PET-OMat-S (machine-learned potential) run on rutile TiO2 (P4_2/mnm), +1% biaxial strain in the (001) plane finished: average volume per atom = 10.8 Å3/atom [expt.: unstrained TiO2 (P42/mnm): volume 10.41 Å³/atom (diffraction)]
EAM (force field) run on AgAl (R-3m), +0.8% uniaxial strain along [0001] (remark: doubtful: it relaxed to a cell whose proportions differ from the given one's by over 8%) finished: average volume per atom = 16.7 Å3/atom
rigid-ion Morse (force field) run on TiSn2O6 (C2) finished: average volume per atom = 12.6 Å3/atom
DFT (PBE) run on Sr2VSi3 (Fddd) finished: average volume per atom = 24.6 Å3/atom
PET-OMat-S+D3(BJ) (machine-learned potential) run on ordered Ga0.2Al0.8P (Imm2), +0.5% uniaxial strain along [010] finished: average volume per atom = 20.3 Å3/atom
LAK run on Zn (Fm-3m) finished: average volume per atom = 15.3 Å3/atom [expt.: Zn (P63/mmc): volume 15.21 Å³/atom (diffraction)]
DFT-LDA run on In1 Si1 (I-4m2) finished: average volume per atom = 20.3 Å3/atom
rev-vdW-DF2 run on ordered WSe0.5Te1.5 (P3m1), -1.5% uniaxial strain along [1-100] finished: average volume per atom = 23.9 Å3/atom
DFT (PBE) run on Cs4SnS4 (P-43m), +1.5% uniaxial strain along [110] finished: average volume per atom = 40.4 Å3/atom
DFT (PBEsol) run on Ta3NiSi4 (Pm), -1.5% biaxial strain in the (001) plane finished: average volume per atom = 14.4 Å3/atom
DFT-LDA run on Na1 Nb1 O3 (Pna2_1) finished: average volume per atom = 11.4 Å3/atom [expt.: Na1 Nb1 O3 (Pbcm): volume 11.88 Å³/atom (diffraction)]
DFT (PBE) run on VTa3Si4 (Pmm2) finished: average volume per atom = 15.4 Å3/atom